formula; symmetry; case; theory; volume per atom [Å^3/atom]; lab value
chalcopyrite silver aluminium diselenide; -; -0.8% uniaxial strain along [110]; PBEsol; 24.0; unstrained AgAlSe2 (I-42d): volume = 23.83 Å³/atom (diffraction)
Ca4N2Se; Cmcm; at 20 GPa; r2SCAN; 16.3; -